Computed values

AlB5N4P2 [Cm], at 2 GPa by PBE0@PBE -> computed electronic band gap 1.98 eV
orthorhombic Na2Si2Se5 [Cmcm], -1.5% biaxial strain in the (100) plane by PBEsol -> computed electronic band gap 2.34 eV
germanium by PBE -> computed electronic band gap 0.23 eV
monoclinic Cu4In3AlO8 [P2/m], +1% uniaxial strain along [001] by r²SCAN -> computed electronic band gap 0.84 eV
GeSi3 [R3m], -1.5% biaxial strain in the (0001) plane by PBE+SOC -> computed electronic band gap 0.37 eV
trigonal InGaSbAs3 [P3m1], on the lattice of InGaAlAs3 by HSE06 -> computed electronic band gap 0.00 eV
tetragonal MnFe5Ni6 [P4/mmm], -1% biaxial strain in the (001) plane by PBEsol -> computed electronic band gap 0.00 eV
TiMo3Fe8 [P3m1], -0.5% uniaxial strain along [0001] by PBE -> computed electronic band gap 0.00 eV
tetragonal tin difluoride [P41212], started as P41212 by HSE06@PBE -> computed electronic band gap 4.15 eV
trigonal Al3As2Sb [P3m1], +0.5% biaxial strain in the (0001) plane by PBE0@PBE -> computed electronic band gap 1.68 eV
orthorhombic germanium(II) selenide, -2.4% biaxial strain in the (100) plane, other dimensions held by GW (G0W0 from PBE) -> computed electronic band gap 0.32 eV [lab value: unstrained GeSe (Pnma): band gap 1.2 eV (optical)]
monoclinic Mn2IrCo [C2/m] by r²SCAN (remark: not the ground state) -> computed electronic band gap 0.00 eV